DFT results

At the LDA level, the indium gallium scandium nitride In₅Ga₂ScN₈ (P3m1) shows a hole mass (harmonic mean over directions) of 0.317 m_e.
According to SevenNet-0 (machine-learned potential), the copper nickel molybdenum oxide Cu₂NiMoO₆ (R3) has a bulk modulus of 112 GPa.
According to HSE06, the potassium gold bromide K₃Au₂Br₅ (I4/mmm) (remark: doubtful: it includes the strain energy of another functional's geometry) has an energy of formation of -1.04 eV/atom.
In experiments on Al0.5In0.5P (alloy, F-43m), the smallest direct gap is 2.69 eV (film, 5 K). According to GW (G0W0@PBE), the indium aluminum phosphide InAlP₂ (P3m1) has a calculated band gap of 2.01 eV.
According to MACE-MPA-0 (machine-learned potential), the strontium tin lead oxide Sr₂SnPbO₆ (C2/m) (remark: without LO-TO splitting) has a top optical phonon of 650 cm-1.
At the PET-OMat-S (machine-learned potential) level, Y₄Pd₂ZnGa intermetallic (R3̄m) (lattice parameters set to Y₄Cu₂ZnGa values) shows a bulk modulus of 78 GPa.
At the BEEF-vdW level, C₁₃H₁₇Br₂N₅O₂Pt (P1̄) shows a calculated smallest direct gap of 1.669 eV.
According to PET-OMat-S (machine-learned potential), Al₂As₅Ga₂In₃Sb₂ (Cm) (remark: without LO-TO splitting) has a top optical phonon of 330 cm-1.